First-principles data

[PET-MAD-S 1.6 (machine-learned potential)] Zn2SnSe3S (Cm): shear modulus (Hill average) = 25.17 GPa, Young's modulus (Hill average) = 63.39 GPa, highest zone-centre vibration of the computed cell = 310.4 cm⁻¹, energy of mixing from Zn2SnSe4 and Zn2SnS4 in the P-42m structure = 3.038 meV/atom, Poisson's ratio (Hill average) = 0.259, longitudinal speed of sound in a polycrystal = 3.952 km/s
[MACE-MPA-0 (machine-learned potential)] In2Ga2Al3N7 (R3m): shear modulus (Hill average) = 83.66 GPa, Young's modulus (Hill average) = 213.7 GPa, elastic constant C11 = 305.6 GPa, elastic constant C12 = 101.0 GPa, elastic constant C13 = 74.34 GPa, elastic constant C33 = 328.4 GPa
[PET-OMat-S (machine-learned potential)] Cu4Al3 (R3m): shear modulus (Hill average) = 45.10 GPa, Young's modulus (Hill average) = 119.5 GPa, elastic constant C11 = 159.7 GPa, elastic constant C12 = 90.07 GPa, elastic constant C13 = 77.17 GPa, elastic constant C33 = 218.4 GPa
[SevenNet-l3i5 (machine-learned potential)] Ba4Sc2TaSnO12 (I4/mmm): shear modulus (Hill average) = 74.06 GPa, Young's modulus (Hill average) = 187.0 GPa, highest zone-centre vibration of the computed cell = 720.8 cm⁻¹, energy of mixing from Ba2ScSnO6 and Ba2ScTaO6 in the P4/mmm structure = -24.54 meV/atom, Poisson's ratio (Hill average) = 0.263, longitudinal speed of sound in a polycrystal = 5.987 km/s
[PET-OMat-S (machine-learned potential)] ZrIrP (#62): shear modulus (Hill average) = 92.87 GPa, Young's modulus (Hill average) = 243.1 GPa, Poisson's ratio (Hill average) = 0.309, longitudinal speed of sound in a polycrystal = 5.477 km/s, transverse speed of sound in a polycrystal = 2.882 km/s, elastic Debye temperature = 384.3 K
[PET-MAD-S 1.6 (machine-learned potential)] Sr₃Zn₃Ga (#2): shear modulus (Hill average) = 14.70 GPa, Young's modulus (Hill average) = 38.14 GPa, Poisson's ratio (Hill average) = 0.298, longitudinal speed of sound in a polycrystal = 3.356 km/s, transverse speed of sound in a polycrystal = 1.801 km/s, elastic Debye temperature = 197.9 K
[PET-MAD-S 1.6 (machine-learned potential)] Li2AgAsSe4 (I-42m): shear modulus (Hill average) = 12.06 GPa, Young's modulus (Hill average) = 32.30 GPa, elastic constant C11 = 48.02 GPa, elastic constant C12 = 32.92 GPa, elastic constant C13 = 26.65 GPa, elastic constant C33 = 38.10 GPa
[Stillinger-Weber (force field)] Cd₂Zn₃HgS₅Te (#1): shear modulus (Hill average) = 31.67 GPa, Young's modulus (Hill average) = 82.70 GPa, highest zone-centre vibration of the computed cell = 448.3 cm⁻¹, energy of mixing from Cd2Zn4S5Te and Cd2Hg4S5Te in the P3 structure = 2.028 meV/atom, Poisson's ratio (Hill average) = 0.306, longitudinal speed of sound in a polycrystal = 4.611 km/s
[MACE-MPA-0 (machine-learned potential)] Ag3Cu4 (R-3m): shear modulus (Hill average) = 33.21 GPa, Young's modulus (Hill average) = 90.16 GPa, elastic constant C11 = 168.1 GPa, elastic constant C12 = 86.34 GPa, elastic constant C13 = 68.49 GPa, elastic constant C33 = 166.8 GPa
[PET-OMAD-S (machine-learned potential)] HfTa₂N (#129): shear modulus (Hill average) = 72.23 GPa, Young's modulus (Hill average) = 193.6 GPa, elastic constant C11 = 270.0 GPa, elastic constant C12 = 159.4 GPa, elastic constant C13 = 169.9 GPa, elastic constant C33 = 282.6 GPa
[PET-OMat-S (machine-learned potential)] Nb₈Ni (#139): shear modulus (Hill average) = 38.50 GPa, Young's modulus (Hill average) = 107.8 GPa, elastic constant C11 = 253.9 GPa, elastic constant C12 = 134.7 GPa, elastic constant C13 = 145.1 GPa, elastic constant C33 = 252.8 GPa
[Stillinger-Weber (force field)] ordered Hg₀.₂₅Cd₀.₇₅S (#38): shear modulus (Hill average) = 36.85 GPa, Young's modulus (Hill average) = 92.48 GPa, Poisson's ratio (Hill average) = 0.255, longitudinal speed of sound in a polycrystal = 4.492 km/s, transverse speed of sound in a polycrystal = 2.577 km/s, elastic Debye temperature = 291.8 K
[PBEsol] Ba₂HgO₂Br₂ (#12): shear modulus (Hill average) = 15.54 GPa, Young's modulus (Hill average) = 41.08 GPa, Poisson's ratio (Hill average) = 0.322, longitudinal speed of sound in a polycrystal = 3.090 km/s, transverse speed of sound in a polycrystal = 1.585 km/s
[MACE-MPA-0 (machine-learned potential)] Ag₂Te₂Se (#12): shear modulus (Hill average) = 6.62 GPa, Young's modulus (Hill average) = 19.00 GPa, Poisson's ratio (Hill average) = 0.435, longitudinal speed of sound in a polycrystal = 2.924 km/s, transverse speed of sound in a polycrystal = 0.993 km/s, elastic Debye temperature = 111.8 K
[MACE-MPA-0 (machine-learned potential)] Nb₄W₂Mo₃ (#164): shear modulus (Hill average) = 87.37 GPa, Young's modulus (Hill average) = 236.8 GPa, elastic constant C11 = 380.7 GPa, elastic constant C12 = 200.0 GPa, elastic constant C13 = 232.0 GPa, elastic constant C33 = 363.6 GPa
[MACE-MPA-0 (machine-learned potential)] SrCoNiP₂ (#119): shear modulus (Hill average) = 32.33 GPa, Young's modulus (Hill average) = 84.18 GPa, elastic constant C11 = 163.9 GPa, elastic constant C12 = 39.24 GPa, elastic constant C13 = 55.02 GPa, elastic constant C33 = 66.84 GPa
[PET-OMat-S (machine-learned potential)] MgAgInSe₂S (#8): shear modulus (Hill average) = 14.54 GPa, Young's modulus (Hill average) = 39.43 GPa, highest zone-centre vibration of the computed cell = 299.3 cm⁻¹, energy of mixing from MgAgInSe3 and MgAgInS3 in the Cm structure = 12.71 meV/atom, Poisson's ratio (Hill average) = 0.356, longitudinal speed of sound in a polycrystal = 3.811 km/s
[PET-MAD-S 1.6 (machine-learned potential)] Mg3Au2In (Pmc21): shear modulus (Hill average) = 20.60 GPa, Young's modulus (Hill average) = 55.86 GPa, Poisson's ratio (Hill average) = 0.356, longitudinal speed of sound in a polycrystal = 3.342 km/s, transverse speed of sound in a polycrystal = 1.580 km/s, elastic Debye temperature = 196.6 K
[PET-OMAD-S (machine-learned potential)] ordered Hg₀.₂₅Zn₀.₇₅Se (#156): shear modulus (Hill average) = 22.66 GPa, Young's modulus (Hill average) = 60.05 GPa, elastic constant C11 = 85.43 GPa, elastic constant C12 = 43.73 GPa, elastic constant C13 = 36.25 GPa, elastic constant C33 = 113.9 GPa
[PET-OMAD-S (machine-learned potential)] Mg₃Si₂ (#127): shear modulus (Hill average) = 29.37 GPa, Young's modulus (Hill average) = 75.62 GPa, elastic constant C11 = 99.97 GPa, elastic constant C12 = 49.51 GPa, elastic constant C13 = 36.95 GPa, elastic constant C33 = 89.53 GPa
[PET-OMAD-S (machine-learned potential)] Hf₄Zr₂GaBi₂ (#38): shear modulus (Hill average) = 48.67 GPa, Young's modulus (Hill average) = 126.6 GPa, energy of mixing from Hf6GaBi2 and Zr6GaBi2 in the P-62m structure = -27.62 meV/atom, Poisson's ratio (Hill average) = 0.301, longitudinal speed of sound in a polycrystal = 3.807 km/s, transverse speed of sound in a polycrystal = 2.032 km/s
[EAM (force field)] Co₄Fe₄Pd₃PtNi₄ (#12): shear modulus (Hill average) = 53.75 GPa, Young's modulus (Hill average) = 145.0 GPa, highest zone-centre vibration of the computed cell = 284.2 cm⁻¹, energy of mixing from CoFePdNi and CoFePtNi in the P2/m structure = 7.390 meV/atom, Poisson's ratio (Hill average) = 0.348, longitudinal speed of sound in a polycrystal = 4.730 km/s
[MACE-MPA-0 (machine-learned potential)] ScURe4 (P63mc): shear modulus (Hill average) = 27.82 GPa, Young's modulus (Hill average) = 80.24 GPa, highest zone-centre vibration of the computed cell = 235.4 cm⁻¹, Poisson's ratio (Hill average) = 0.442, longitudinal speed of sound in a polycrystal = 4.109 km/s, transverse speed of sound in a polycrystal = 1.323 km/s
[HISS] CsCaHCl2 (P4/mmm): shear modulus (Hill average) = 16.53 GPa, Young's modulus (Hill average) = 41.12 GPa, elastic constant C11 = 60.83 GPa, elastic constant C12 = 10.45 GPa, elastic constant C13 = 13.52 GPa, elastic constant C33 = 45.57 GPa
[PET-MAD-S 1.6 (machine-learned potential)] LaScPd₁₀Ge₄ (#12): shear modulus (Hill average) = 41.40 GPa, Young's modulus (Hill average) = 112.4 GPa, highest zone-centre vibration of the computed cell = 264.6 cm⁻¹, energy of mixing from ScPd5Ge2 and LaPd5Ge2 in the Immm structure = 3.676 meV/atom, Poisson's ratio (Hill average) = 0.357, longitudinal speed of sound in a polycrystal = 4.474 km/s
[SevenNet-0 (machine-learned potential)] TaPdZn₂ (#123) (remark: doubtful: it relaxed to a cell whose proportions differ from the given one's by over 8%): shear modulus (Hill average) = 32.93 GPa, Young's modulus (Hill average) = 92.74 GPa, elastic constant C11 = 189.9 GPa, elastic constant C12 = 148.4 GPa, elastic constant C13 = 161.5 GPa, elastic constant C33 = 200.1 GPa
[rVV10] SnPt₂S₂Se₄ (#12): shear modulus (Hill average) = 26.21 GPa, Young's modulus (Hill average) = 65.77 GPa, Poisson's ratio (Hill average) = 0.255
[rigid-ion Morse (force field)] Si2GeO6 (C2): shear modulus (Hill average) = 32.17 GPa, Young's modulus (Hill average) = 69.87 GPa, energy of mixing from SiO2 and GeO2 in the P3221 structure = 7.776 meV/atom, Poisson's ratio (Hill average) = 0.086, longitudinal speed of sound in a polycrystal = 4.850 km/s, transverse speed of sound in a polycrystal = 3.264 km/s
[MACE-MPA-0 (machine-learned potential)] Mn4Al3Ga9 (P2/m): shear modulus (Hill average) = 45.60 GPa, Young's modulus (Hill average) = 116.1 GPa, highest zone-centre vibration of the computed cell = 291.7 cm⁻¹, energy of mixing from MnGa3 and MnAl3 in the P42/mnm structure = 14.46 meV/atom, Poisson's ratio (Hill average) = 0.273, longitudinal speed of sound in a polycrystal = 5.012 km/s
[PET-OMat-S (machine-learned potential)] Cu₃Al₂GaTe₆ (#157): shear modulus (Hill average) = 18.37 GPa, Young's modulus (Hill average) = 48.62 GPa, highest zone-centre vibration of the computed cell = 331.1 cm⁻¹, energy of mixing from CuGaTe2 and CuAlTe2 in the P3m1 structure = -2.272 meV/atom, Poisson's ratio (Hill average) = 0.323, longitudinal speed of sound in a polycrystal = 3.650 km/s
[MACE-MPA-0 (machine-learned potential)] beta-yttrium disilicate: shear modulus (Hill average) = 57.62 GPa, Young's modulus (Hill average) = 151.0 GPa, Poisson's ratio (Hill average) = 0.310, longitudinal speed of sound in a polycrystal = 7.348 km/s, transverse speed of sound in a polycrystal = 3.853 km/s, elastic Debye temperature = 539.4 K [experimental value: shear modulus 65 GPa, Young's modulus 170 GPa, Poisson's ratio 0.32]
[PET-OMat-S (machine-learned potential)] TiTaCo₂Al₄ (#99): shear modulus (Hill average) = 73.54 GPa, Young's modulus (Hill average) = 184.7 GPa, elastic constant C11 = 207.3 GPa, elastic constant C12 = 104.2 GPa, elastic constant C13 = 78.74 GPa, elastic constant C33 = 198.5 GPa